{"compound": "Ti3Fe2Ga", "space_group": "P4/mmm, no. 123", "method": "mBEEF", "computed band gap [eV]": 0.0}
{"compound": "Pd2Cu2Sn", "space_group": "C2/m", "system": "(100) surface, 12.6 Å film", "method": "hybrid DFT (HSE06)", "work function [eV]": 4.4}
{"compound": "YbAu2Si2", "space_group": "I4/mmm, no. 139", "system": "(100)-oriented surface, 8.5 Å slab", "method": "HSE03", "remark": "doubtful: it includes the strain energy of another functional's geometry", "surface energy [J/m²]": 1.0}
{"compound": "Sr5SSe4", "space_group": "I4/mmm", "method": "PET-OMat-S (machine-learned potential)", "shear modulus (Hill average) [GPa]": 27.92, "Young's modulus (Hill average) [GPa]": 68.19, "elastic constant C11 [GPa]": 76.04, "elastic constant C12 [GPa]": 31.60, "elastic constant C13 [GPa]": 14.69, "elastic constant C33 [GPa]": 92.94}
{"compound": "HfZrBiSb", "system": "(11-20) film, approx. thickness 10 Å, Sn instead of the outermost Bi", "method": "optB88-vdW", "density of states within about 0.2 eV of the Fermi level [states/eV per atom]": 0.702}
{"compound": "In4TeS3", "space_group": "Pm", "method": "DFT (r2SCAN)", "lattice constant a [Å]": 4.909, "lattice constant b [Å]": 4.086, "lattice constant c [Å]": 10.89, "β of the conventional cell [°]": 91.35}
{"compound": "4Hb-tantalum(IV) sulfide", "space_group": "P63/mmc, no. 194", "system": "Ni replacing Ta (site 1 of 2), x_Ni = 25%", "method": "DFT-LDA", "density of states within about 0.4 eV of the Fermi level [states/eV per atom]": 0.500, "net spin moment of the cell [μB]": 0.000, "largest spin moment on one atom [μB]": 0.000}
{"compound": "1T-titanium(IV) sulfide", "system": "C replacing S, 1/18 substitution", "method": "r2SCAN+rVV10", "computed widest gap near the Fermi level [eV]": 0.342, "computed gap between filled and empty levels [eV]": 0.000, "observed": "TiS2 (P-3m1): band gap = 0.3 eV (give or take 0.1, an indirect gap, at an unstated temperature, by angle-resolved photoemission, on a nearly stoichiometric sample)"}
{"compound": "NaPdTl2F6", "space_group": "I4/mmm, no. 139", "system": "(100)-oriented surface, 8.9 Å slab", "method": "DFT (PBEsol)", "density of states within about 0.2 eV of the Fermi level [states/eV per atom]": 0.507}
{"compound": "BiSb3P4S4", "space_group": "P1, no. 1", "method": "rVV10", "volume [Å³ per atom]": 27}
{"compound": "K2WCl4Br2", "space_group": "I4/m, no. 87", "system": "neutral W-on-Br antisite, 36-atom supercell", "method": "DFT (r2SCAN)", "remark": "doubtful: a missing or small moment may come from starting with too little spin, or none", "density of states within about 0.4 eV of the Fermi level [states/eV per atom]": 0.621}
{"compound": "BiInMn2O6", "space_group": "R3, no. 146", "system": "Mg replacing Mn (site 1 of 2), 1/8 substitution", "method": "DFT (PBEsol)", "net spin moment of the cell [μB]": 27, "largest spin moment on one atom [μB]": 3.493}
{"compound": "Ba2PtPdGa6", "space_group": "R-3m, no. 166", "method": "DFT (r2SCAN)", "density of states within about 0.4 eV of the Fermi level [states/eV per atom]": 0.261}
{"compound": "LaYO3", "space_group": "P-6m2", "method": "DD-RSH-CAM", "computed widest gap near the Fermi level [eV]": 4.817, "computed gap between filled and empty levels [eV]": 4.817}
{"compound": "Ti3S2SeTe3", "space_group": "R3", "method": "r2SCAN+D3(BJ)", "lattice constant a [Å]": 6.245, "lattice constant c [Å]": 18.90, "density [g/cm³]": 5.224, "mean distance to the nearest neighbour [Å]": 2.538, "mean distance from Ti to its 6 nearest neighbours [Å]": 2.614}
{"compound": "Mg3MnN3", "space_group": "Cmcm", "system": "neutral N vacancy (5-fold site), 28-atom cell", "method": "BEEF-vdW", "net spin moment of the cell [μB]": 1, "largest spin moment on one atom [μB]": 2.922}
{"compound": "Ti2InN", "space_group": "R3m, no. 160", "system": "(11-20)-oriented surface, 4.6 Å slab", "method": "hybrid DFT (HSE06)", "computed band gap [eV]": 0.0, "observed": "bulk Ti2InN (Cr2AlC type, P63/mmc): band gap = 0 eV (a metal, no gap)"}
{"compound": "Ta4CoP", "space_group": "P4/mcc, no. 124", "system": "neutral Co vacancy, 24-atom supercell", "method": "BEEF-vdW", "density of states within about 0.4 eV of the Fermi level [states/eV per atom]": 0.822}
{"compound": "Ba2YPdO6", "space_group": "Fm-3m", "system": "Sc substituting for Y, 1 in 4", "method": "r2SCAN+SOC", "substitution energy [eV]": 0.1}
{"compound": "Nb2Mn3Ge", "space_group": "R-3m, no. 166", "method": "DFT (r2SCAN)", "remark": "doubtful", "bulk modulus [GPa]": 142}
{"compound": "BaCrS3", "space_group": "P63/mmc", "system": "(10-10) surface, 22.8 Å film", "method": "SevenNet-l3i5 (machine-learned potential)", "surface energy [J/m²]": 0.2}
{"compound": "AuAg4", "space_group": "I4/mmm, no. 139", "system": "(001)-oriented surface, 10.3 Å slab", "method": "DFT (PBEsol)", "computed band gap [eV]": 0.0}
{"compound": "Mg2Sc6N", "space_group": "Fm-3m, no. 225", "system": "(111)-oriented surface, 20.9 Å slab", "method": "GAM", "remark": "doubtful: it includes the strain energy of another functional's geometry", "surface energy [J/m²]": 1.5}
{"compound": "Na4FeO3", "space_group": "Cc", "system": "neutral Na vacancy (site 4 of 4), 32-atom cell", "method": "optPBE-vdW", "net spin moment of the cell [μB]": 15, "largest spin moment on one atom [μB]": 3.313}
{"compound": "orthorhombic-I HfO2", "space_group": "Pbca", "system": "(010) surface, 10.0 Å film", "method": "hybrid DFT (HSE06)", "surface energy [J/m²]": 1.9}
{"compound": "Ag2CuAsSe4", "space_group": "I-4, no. 82", "system": "Ge replacing As, 1/5 substitution", "method": "DFT (r2SCAN)", "lattice constant a [Å]": 5.951, "lattice constant c [Å]": 10.96, "mean distance from the doped site to its 4 nearest neighbours [Å]": 2.386, "change in volume per atom [%]": -0.384}
{"compound": "fluorite-type PtAl2", "space_group": "Fm-3m", "system": "In substituting for Pt, 1 in 16", "method": "MS0", "remark": "doubtful", "substitution energy [eV]": 3.2}
{"compound": "Pd13Ni2", "space_group": "P-1, no. 2", "method": "MEAM (force field)", "volume [Å³ per atom]": 14}
{"compound": "rubidium silver bismuth chloride", "space_group": "I4/m, no. 87", "system": "(100)-oriented surface, 14.6 Å slab", "method": "SG4", "electron affinity [eV]": 3.6}
{"compound": "H2Cd2O3", "space_group": "P-3m1, no. 164", "system": "sheet, 1-layer-thick film", "method": "DFT (r2SCAN)", "electron affinity [eV]": 2.5}
{"compound": "Pt3AgCu2Al2", "space_group": "Pmmm", "system": "neutral Al-on-Cu antisite, 32-atom cell", "method": "DFT (PBEsol)", "density of states within about 0.4 eV of the Fermi level [states/eV per atom]": 0.276}
{"compound": "ordered W0.5Mo0.5Te2", "space_group": "P-6m2, no. 187", "system": "Se replacing Te (next to 3 Mo), 1/16 substitution", "method": "r2SCAN+rVV10", "substitution energy [eV]": -0.6}